At the HSE level, BeCdHg3Te5 (P1) shows an electron effective mass m* of 0.07 mₑ. According to r²SCAN, Mg3ZnO4 (Pmmm) (+2.4% biaxial strain in the (001) plane) has a longest center-to-vertex distance in the Mg coordination polyhedron of 2.158 Å and a lattice strain perpendicular to the (001) planes of -1.140 %. At the HSE12s level, V5Fe (P4/mmm) shows a calculated band gap of 0.00 eV. According to HSE, RbBiS2 (R3m) has a calculated band gap of 1.97 eV. Experimentally, RbBiS2 (R-3m) has a band gap of 1.36 eV (300 K, thermal gap). At the GGA-PBEsol level, Ag2GeS2Te (Cmc21) (under +1.5% shear between [010] and [001]) shows a lowest ω_opt(Γ) (< 0 if imaginary) of 22.82 cm-1. According to PET-OMAD-S+D3(BJ) (machine-learned potential), ordered Cd0.2Zn0.8S0.2Se0.8 (I-4m2) has a Hill-averaged shear modulus G_H of 24.82 GPa, a Young's modulus E in the Hill approximation of 66.33 GPa, a C11 of 107.4 GPa, a C12 of 35.82 GPa, a C13 of 57.62 GPa and a C33 of 89.69 GPa. According to r²SCAN, ordered InBr0.6I0.4 (C2/m) has a mean high-frequency relative permittivity of 6.027 and a direction-averaged n(0) of 2.455. At the BEEF-vdW level, ZrIrCuZn (I-4m2) shows a calculated band gap of 0.00 eV. At the HSE06+BSE level, Ca2MgO3 (Immm) (at a pressure of 3 GPa) shows a n_BSE(589 nm) of 1.963. According to r2SCAN+D3(BJ), BiSbSTeSe (Cm) (-1% biaxial strain in the (100) plane) has a volume of 29.1 A^3/atom. According to GGA-PBEsol, Zr6FeIn2 (P-62m) has a volume of 20.7 A^3/atom. At the v2-sregTM level, Sr2RuCdO6 (C2/m) shows a density of states N(E) averaged over approximately E_F ± 0.4 eV of 0.356 states/eV per atom, a near-E_F spin polarization of 95.42 % and a maximum atom-resolved spin moment of 1.345 Bohr magnetons. At the WC level, TaAgCo2 (P4/mmm) (remark: doubtful) shows a mean Fermi speed of 2.420 10⁵ m/s. At the GGA-PBEsol level, Hf2Ti2CN3 (Pmm2) shows a θ_D^el of 647.0 K. At the SevenNet-0 (machine-learned potential) level, NbNi4Ga (C2/m) ((010) biaxial strain, ε = +1%) shows an E_strained − E_unstrained of 0.807 meV/atom and an average of the two in-plane principal stresses (tension taken as positive) of 1.005 GPa. According to SevenNet-l3i5 (machine-learned potential), ordered SnCdS0.5Se1.5 (R3m) has a volume of 25.0 A^3/atom. At the GGA-PBEsol level, Rb2Ag2HfS4 (C222) shows a ΔE_f of -1.05 eV/atom. At the GGA-PBEsol level, LaPtNiZn (R3m) (remark: doubtful: differences from other cells or methods may come from unequal k-meshes, smearings or other settings; without LO-TO splitting) shows an ω_max(Γ) of 232 cm-1. According to GGA-PBEsol, beryllium sulfate (I-4) (at a pressure of 4.5 GPa) has a volume of 10.5 A^3/atom. Measurements on BeSO4 (I-4) at ambient pressure find a volume of 11.59 Å³/atom (diffraction). At the GGA-PBEsol level, lithium hexafluoroantimonate (Fm-3m) shows a Poisson's ratio ν_H in the Hill approximation of 0.284, a longitudinal wave speed c_L in a polycrystal of 3.895 km/s, an isotropic aggregate V_S of 2.139 km/s and a θ_D^el of 286.2 K. According to GGA-PBEsol, Zr2CuHg (P4/mmm) has a volume of 18.5 A^3/atom. According to HSE, TaZnAg (P4/nmm) has a density of states N(E) averaged over approximately E_F ± 0.2 eV of 0.422 states/eV per atom. According to SOGGA, CoPt3Si8 (Cmmm) has a density of states N(E) averaged over approximately E_F ± 0.4 eV of 0.178 states/eV per atom. According to PET-OMAD-S (machine-learned potential), B4PAsSb2 (Amm2) has a bulk modulus B of 121 GPa.